Simulation summary

Sr2AsCl (space group R-3m)
functional: HISS
theoretical minimum direct band gap: 2.247 eV

silver zinc phosphate (100) surface (space group I-4), film thickness 7.7 Å
functional: r2SCAN meta-GGA
theoretical minimum direct band gap: 2.606 eV

Hf3Ti2S5Se5 (space group Cm)
functional: HSE12
theoretical minimum direct band gap: 0.964 eV

Ca2ZrO4 (space group Pbam), (010) surface, 9.8 Å film
functional: DFT (PBEsol)
theoretical minimum direct band gap: 3.584 eV

Ga3Al2P3Sb2 (space group Imm2)
functional: HISS
theoretical minimum direct band gap: 1.197 eV
m_h* (harmonic average over directions): 0.264 m₀

rubidium yttrium thallium sulfide RbY2TlS4 (space group P-6m2), (11-20) face, film thickness 6.0 Å
functional: DFT (PBEsol)
theoretical minimum direct band gap: 1.751 eV

ZnAlPS (11-20) surface (space group R3m), film thickness 9.6 Å
functional: HISS
theoretical minimum direct band gap: 3.079 eV

post-perovskite MgGeO3 (space group Cmcm)
functional: HSE06 hybrid DFT
theoretical minimum direct band gap: 4.819 eV
measured: MgGeO3 (Pbca): optical gap 5.68 eV (polycrystal, 295 K, diffuse reflectance)

magnesium acetylide (100) surface (space group P4_2/mnm), film thickness 7.8 Å
functional: HSE06 hybrid DFT
theoretical minimum direct band gap: 4.203 eV

Hg3SeTe2 (100) surface (space group I-4m2), film thickness 6.8 Å
functional: rSCAN
theoretical minimum direct band gap: 0.817 eV

Bi3SbS6, (110) film, about 8 Å thick (on the ordered crystal's own axes)
functional: HSEsol
theoretical minimum direct band gap: 1.228 eV

cesium palladium hydride Cs2PdH2 (space group Pnnm), (001) face, film thickness 10.8 Å
functional: HISS+SOC
theoretical minimum direct band gap: 2.456 eV